At the GGA-PBEsol level, pyrite-type iron diselenide shows a mass per unit volume of 7.700 g/cm^3, an average nearest-neighbour interatomic distance of 2.358 Å, a cell parameter a of 5.692 Å and an average Se-site bond length (4 nearest neighbors) of 2.389 Å. In the lab, FeSe2 (Pa-3) shows a density of 7.34 g/cm³ (dzharkenite, pyrite type, from X-ray cell) and a = 5.776 Å (powder).
At the r2SCAN meta-GGA level, AgGaSn [R3m] shows a mass per unit volume of 7.718 g/cm^3, an average nearest-neighbour interatomic distance of 2.803 Å, a cell parameter a of 3.391 Å, a c lattice constant of 19.21 Å and an average Ga-site bond length (12 nearest neighbors) of 3.118 Å.
At the GGA-PBEsol level, HfV2B6 [R-3m] shows a mass per unit volume of 7.544 g/cm^3, an average nearest-neighbour interatomic distance of 1.941 Å, a cell parameter a of 5.251 Å, a c lattice constant of 9.546 Å, an average nearest-neighbor distance around Hf (CN = 12) of 2.373 Å and an average nearest-neighbor distance around V (CN = 12) of 2.362 Å.
According to GGA-PBEsol, VTaNb2C4 [I-4m2] has a mass per unit volume of 9.193 g/cm^3, an average nearest-neighbour interatomic distance of 2.168 Å, a cell parameter a of 4.386 Å, a c lattice constant of 8.749 Å and an average V-site bond length (6 nearest neighbors) of 2.176 Å.
At the GGA-PBEsol level, VB2 (vanadium diboride) [R-3m] shows a mass per unit volume of 4.911 g/cm^3, an average nearest-neighbour interatomic distance of 1.869 Å, a cell parameter a of 2.920 Å, a c lattice constant of 19.93 Å and an average V-site bond length (10 nearest neighbors) of 2.247 Å. Experiment gives VB2 (hexagonal, P6/mmm) a density of 5.1 g/cm³ (X-ray).
According to GGA-PBEsol, HgH2 (mercury(II) hydride) [P4_2/mnm] has a mass per unit volume of 7.692 g/cm^3, an average nearest-neighbour interatomic distance of 1.669 Å, a cell parameter a of 5.121 Å, a c lattice constant of 3.336 Å and an average Hg-site bond length (6 nearest neighbors) of 2.268 Å.
According to GGA-PBEsol, ordered Ga0.75Al0.25P [P-43m] has a mass per unit volume of 3.702 g/cm^3, an average nearest-neighbour interatomic distance of 2.358 Å, a cell parameter a of 5.446 Å and an average P-site bond length (4 nearest neighbors) of 2.358 Å.
At the GGA-PBEsol level, wurtzite zinc(II) sulfide shows a mass per unit volume of 4.220 g/cm^3, an average nearest-neighbour interatomic distance of 2.317 Å, a cell parameter a of 3.779 Å, a c lattice constant of 6.202 Å and an average Zn-site bond length (4 nearest neighbors) of 2.318 Å. As measured, it has a density of 4.09 g/cm³ (wurtzite 2H, X-ray density) and a = 3.82, c = 6.26 Å (hexagonal).
At the GGA-PBEsol level, LaIr2 [Fd-3m] shows a mass per unit volume of 15.59 g/cm^3, an average nearest-neighbour interatomic distance of 2.857 Å, a cell parameter a of 7.640 Å and an average La-site bond length (16 nearest neighbors) of 3.203 Å. Experiment gives it a = 7.686 Å (diffraction).
According to GGA-PBEsol, Ti2InC MAX phase has a mass per unit volume of 6.299 g/cm^3, an average nearest-neighbour interatomic distance of 2.330 Å, a cell parameter a of 3.108 Å, a c lattice constant of 14.03 Å and an average In-site bond length (12 nearest neighbors) of 3.054 Å. Measurements on it find a density of 6.19 g/cm³ (X-ray diffraction) and a = 3.133, c = 14.1 Å (211 MAX phase, hexagonal, powder, 300 K, synchrotron XRD).
At the GGA-PBEsol level, TiCoAg2 [P4mm] shows a mass per unit volume of 8.976 g/cm^3, an average nearest-neighbour interatomic distance of 2.588 Å, a cell parameter a of 2.943 Å, a c lattice constant of 6.890 Å and an avg. 1NN shell distance (Ag site) of 2.909 Å.
At the GGA-PBEsol level, erlichmanite (osmium(IV) sulfide) shows a mass per unit volume of 9.637 g/cm^3, an average nearest-neighbour interatomic distance of 2.279 Å, a cell parameter a of 5.597 Å and an average Os-site bond length (6 nearest neighbors) of 2.337 Å. Experimentally, it has a density of 9.47 g/cm³ (cubic) and a = 5.62 Å.